When HfZrSi₂O₈ in I4̄m2 is calculated with GGA-PBE, the calculated maximum bandgap in the neighbourhood of the Fermi energy is 4.791 eV and the calculated ε(lowest unoccupied) − ε(highest occupied) is 4.791 eV. When a (100) film of K5Ba2Sb3 (about 9 Å thick (on the ordered crystal's own axes)) is calculated with DFT-LDA, the calculated band gap is 0.0 eV. We ran GGA-PBE on the (100) surface of Sr₂ZrTiO₆ in I4/m (11.4 Å film) and found that its ionization potential is 6.0 eV. When anatase-type SnO2 in I41/amd is calculated with GGA-PBE, the unit cell dimension a is 4.053 angstrom, the lattice constant c is 10.36 angstrom, the mass density is 5.882 g/cm3, the average nearest-neighbor distance is 2.085 angstrom and the average distance between Sn and its 6 nearest neighbours is 2.089 angstrom. In experiments on SnO2 (cassiterite, P42/mnm), the density is 7 g/cm³ (synthetic). When the (001) surface of Li₄RhH₄ in I4/m (4.1 Å film) is calculated with SevenNet-0 (machine-learned potential), the E_surf is 0.5 J/m². When CdSbGaS₄ in C2 is calculated with GGA-PBEsol, the calculated band gap is 0.8 eV. We ran DFT-LDA on CuAgAl2S2Se2 in P1 and found that its orientationally averaged effective hole mass (harmonic average) is 0.494 m0 and its ΔE_mix vs. Cc CuAlSSe and Cc AgAlSSe is 8.756 meV/atom. We ran r²SCAN on the (10-10) surface of 2H-SiC in P63mc (8.0 Å film, hydrogen-capped) and found that its surface energy γ relative to the bulk crystal and gas-phase H₂ is 0.011 J/m². When C substituting for N (next to 6 Sc) in LuSc2N3 in P-3m1 (16.7% C) is calculated with GGA-PBEsol, the N(E) within ~0.4 eV of EF is 0.175 states/eV per atom. We ran HSE on a 2D sheet of antimony(III) telluride in R3̄m (1 layer) and found that its calculated band gap is 1.0 eV. In the lab, bulk Sb2Te3 (tetradymite, R-3m) shows a band gap of 0.3 eV (298 K). When the (001) surface of ordered NiGe₀.₅Si₀.₅ in P2₁/m (17.0 Å film) is calculated with rev-vdW-DF2 (remark: doubtful: it includes the strain energy of another functional's geometry), the E_surf is 1.6 J/m². When a neutral niobium vacancy defect in NbSiC₂ in P6₃mc (32-atom cell, from the pure elements) is calculated with r²SCAN, the E_f is 3.3 eV. We ran vdW-DF-cx on nitrogen-site carbon (next to 3 Ga and 1 Sc) in Ga₂ScN₃ in P6₃mc (1 in 24) (remark: doubtful: it includes the strain energy of another functional's geometry) and found that its substitution energy E_sub is 3.6 eV. We ran GGA-PBEsol on the (110) surface of Sc3InN4 in P4/mmm (4.5 Å film) and found that its average nearest-neighbor distance is 2.141 angstrom, its distance between the top and bottom atomic planes of the slab is 2.387 angstrom and its min. internuclear distance is 2.100 angstrom. When strontium-site bismuth (site 2 of 2) in Sr₃HfTi₂O₉ in P4/mmm (1 in 6) is calculated with GGA-PBE (remark: doubtful: the moment doesn't fit the electron count, so bands are partly filled on this k-mesh), the total magnetization of the cell is 0.682 μ_B and the largest on-site spin moment is 0.151 μ_B. We ran DFT-LDA on HfGeSi4N8 in I-4 (remark: doubtful) and found that its orientationally averaged effective hole mass (harmonic average) is 2.443 m0. When the (0001) surface of beta-Si3N4 in P63/m (4.4 Å film) is calculated with PBE+D3(BJ), the CBM depth below vacuum is 4.6 eV. In experiments on Si3N4 (amorphous), the electron affinity is 2 eV. When nitrogen-site sulfur (next to 3 Ge and 1 Zn) in zinc germanium nitride in R3m (1 in 14) is calculated with SevenNet-0+D3(BJ) (machine-learned potential), the substitution energy E_sub is 0.4 eV. We ran PBE+D3 on the (110) surface of LiAuCuIn in F4̄3m (8.8 Å film) and found that its N(E) within ~0.2 eV of EF is 0.384 states/eV per atom. When a 2D sheet of B₂CSe in R3m (2 layers) is calculated with LAK, the ionization potential is 4.0 eV. When ordered Bi₂S₁.₅Te₁.₅ in Cm is calculated with PET-MAD-S 1.6+D3(BJ) (machine-learned potential), the lowest zone-center optical phonon frequency (negative if imaginary) is 31.00 cm^-1. We ran GGA-PBEsol on SrCH₂O₃Cl in C2/m and found that its average distance between Sr and its 6 nearest neighbours is 2.586 angstrom. When the neutral carbon interstitial in BaPtP in P2₁3 (24-atom cell) is calculated with GGA-PBEsol, the N(E) within ~0.4 eV of EF is 0.393 states/eV per atom. We ran revPBE+D3(BJ) on hexagonal lithium peroxide and found that its calculated maximum bandgap in the neighbourhood of the Fermi energy is 2.024 eV and its calculated ε(lowest unoccupied) − ε(highest occupied) is 2.024 eV. Experiment gives LiO (P63/mmc) an optical gap of 3.0 eV (powder, 295 K, UV/Vis diffuse reflectance).